DFT (r2SCAN) run on cubic Ru2MnSn (111) surface (Fm-3m, No. 225), top layer Ru, then Sn and, on the other side, top layer Mn, then Ru finished: mean surface excess energy per unit area = 2.43 J m-2, average tensile surface stress (τ11 + τ22)/2 = 0.3 N/m
r²SCAN with HSE06 band edges run on orthorhombic MgF2 (Pbcn, No. 60), Li_i, in the growth environment that most promotes this defect finished: formation energy in the +1 charge state with the Fermi level at the valence band maximum = -6.50 eV, formation energy in the 0 charge state with the Fermi level at the valence band maximum = 2.91 eV
hybrid DFT (HSE06) run on monoclinic ZrO2, Mg_Zr-Mg_Zr pair (remark: the host may rearrange around Mg_Zr–Mg_Zr(0); the host may rearrange around Mg_Zr(+2)) finished: pairing energy (isolated defects minus complex) for Fermi level at the host's own trapped hole's level = 0.06 eV
r²SCAN with HSE06 band edges run on monoclinic Bi2O2(SO4) (C2/c, No. 15), Sn_Bi finished: trap level Et − Ev (+/-) = 2.27 eV, trap depth Ec − Et (+/-) = 1.76 eV
DFT (r2SCAN) run on Sc2O2S (P63/mmc) finished: mean atomic volume = 14 Å³/atom [lab value: volume = 13.43 Å³/atom (diffraction)]
r²SCAN+rVV10 run on orthorhombic CeTeCl (101) surface (Pnma, No. 62), top layer CeTe, then Te, from the bulk band edges finished: IP = 4.9 eV
r²SCAN+rVV10 with HSE06 band edges run on orthorhombic Ag2SnTe2Se (Cmc21, No. 36), Va_Sn finished: unpaired electron count at charge 0 = 0.00, unpaired electron count at charge -1 = 1
DFT (r2SCAN) run on cubic TiFeRuGe (F-43m, No. 216), Va_Ru[0], Ru-rich finished: E_f (unrelaxed) = 1.68 eV, variation of the total magnetic moment = 0.0 μ_B
r²SCAN+rVV10 run on triclinic C12H24Br2FeN24O6 (1-10) surface (P-1, No. 2), top layer O (out of NO2), then H (out of 3 H), H, H (out of 3 H), Br (out of BrO), O (out of BrO), 2 H (out of 3 H), 2 H (out of 3 H), H, NO (out of NO2) and C2N finished: mean tensile surface stress (τ11 + τ22)/2 = 0.0 N/m
r²SCAN+rVV10 with HSE06 band edges run on tetragonal BaAl2Te4 (P4/nbm, No. 125), Ni_Al, 2c lattice site at (0.75, 0.25, 0) in reduced coordinates finished: trap level Et − Ev (+/0) = 0.28 eV, trap depth Ec − Et (+/0) = 1.98 eV, trap level Et − Ev (0/-) = 1.05 eV, trap depth Ec − Et (0/-) = 1.20 eV
hybrid DFT (HSE06) run on orthorhombic Li4GeO4 (Cmcm, No. 63), N_O, Wyckoff position 8f (0, 0.2, 0.51) finished: trap level Et − Ev (+/0) = 1.43 eV, trap depth Ec − Et (+/0) = 4.76 eV, trap level Et − Ev (0/-) = 3.17 eV, trap depth Ec − Et (0/-) = 3.02 eV
r²SCAN with HSE06 band edges run on ferroelectric BaAl2O4, Al_i (remark: further charges may be stable) finished: unpaired electron count at charge +3 = 0.00, unpaired electron count at charge +1 = 0.00, unpaired electron count at charge 0 = 1
RPA+ on HSE06's orbitals run on InGaZnO4, Mg migration by the interstitial mechanism, ordered crystalline, charge +2 (remark: this method missed its lab check) finished: migration barrier along [0 1 0] = 0.84 eV
DFT (r2SCAN) run on tetragonal ordered BaHf0.25Ti0.75O3 (100) surface (I4mm, No. 107), top layer HfTi3O8, then Ba4O4, from the bulk band edges finished: IP = 6.6 eV
r²SCAN with HSE06 band edges run on chalcopyrite BeSiAs2 (I-42d, No. 122), C_As finished: trap level Et − Ev (0/-) = 0.06 eV, trap depth Ec − Et (0/-) = 1.60 eV
r²SCAN with HSE06 band edges run on wurtzite InN (P63mc), Zn on In's site, in equilibrium with the phases into which the crystal would decompose finished: energy of defect formation with the Fermi level at the gap centre = 1.87 eV
r²SCAN+rVV10 run on orthorhombic HfSnTe4 (Cmc21, No. 36) finished: E_exf = 21.4 meV/Å^2, energy of exfoliation = 83 meV/atom, single-layer ionisation potential = 4.83 eV
hybrid DFT (HSE06) run on tetragonal ZnBe3O4 (103) surface (I-42m, No. 121), top layer a half layer of Zn, then O, from the bulk band edges finished: electron affinity (EA) = 0.9 eV
r²SCAN+rVV10 run on orthorhombic Sr5Cd2Sb5F (001) surface (Cmcm, No. 63), top layer a half layer of Sr, then Cd and, on the other side, top layer a half layer of Sr, then Sb finished: mean surface excess energy per unit area = 0.86 J m-2, average tensile surface stress (τ11 + τ22)/2 = 0.3 N/m
hybrid DFT (HSE06) run on cubic Sr2OsH6 (110) surface (Fm-3m, No. 225), top layer 2 H, then Sr2OsH2, from the bulk band edges finished: electron affinity (EA) = 1.3 eV
hybrid DFT (HSE06) run on GaN1−xPx (x = 0.031) (F-43m, No. 216), random-alloy phase finished: computed SOC-corrected band gap = 2.76 eV, computed band-gap bowing = 7.99 eV
r²SCAN+rVV10 with HSE06 band edges run on Mg2P2Se6 (R-3), Mg vacancy (remark: further charges may be stable) finished: unpaired electron count at charge +1 = 1, unpaired electron count at charge 0 = 0.00, unpaired electron count at charge -1 = 1, unpaired electron count at charge -2 = 0.00
hybrid DFT (HSE06) run on GaN, Fe_Ga-In_Ga pair (remark: shallow levels aren't counted) finished: most positive stable net charge = 1 e, minimum stable charge = -1 e
r²SCAN with HSE06 band edges run on tetragonal ordered AgIn0.5Ga0.5S2 (I-4, No. 82), N_S finished: no-phonon line energy for electron trapping by the defect in charge state 0 = 1.07 eV, dFC (electron capture, initial charge state 0) = 0.18 eV, average phonon energy for electron capture in charge state 0 = 39 meV, lower bound on the HR factor for electron capture at charge 0 = 4.7, classical activation energy for non-radiative electron capture by a centre of charge 0 = 1.07 eV, luminescence peak if a centre of charge 0 captures an electron radiatively = 0.89 eV